DFT results

RuCu4Al3 (space group P3m1) by MACE-MPA-0 (machine-learned potential) => min. optical phonon freq. at Γ (imag. as negative) 44.78 1/cm
β-silicon nitride (space group P63/m, No. 176), under biaxial strain of +0.5% in the (0001) plane by DFT (PBEsol) => min. optical phonon freq. at Γ (imag. as negative) 177.3 1/cm, κ_l,avg (300 K) 161.2 W/m-K, in-plane (⊥ c) lattice thermal conductivity at 300 K 111.9 W/m-K, c-axis phonon thermal conductivity κ_ph at T = 300 K 259.9 W/m-K, orientation-averaged phonon thermal conductivity at 300 K for isotopically pure material 168.4 W/m-K [lab value: unstrained Si3N4 (P63/m): thermal conductivity 30 W/(m K) (ceramic, hot-pressed with sintering aids), thermal conductivity 69 W/(m K) (in the basal plane, 300 K); unstrained Si3N4 (β, P63/m): thermal conductivity 180 W/(m K) (along c, from thermal diffusivity)]